{"formula": "V₂O₅", "sg": "Cmm2, No. 35", "experiment": "V2O5 (Pmmn): smallest direct gap = 2.3 eV (powder, diffuse reflectance)", "xc": "r2SCAN", "computed smallest direct gap [eV]": 2.32}
{"formula": "NaAsTe₂", "sg": "C2/c, No. 15", "xc": "HSE06", "computed smallest direct gap [eV]": 1.31}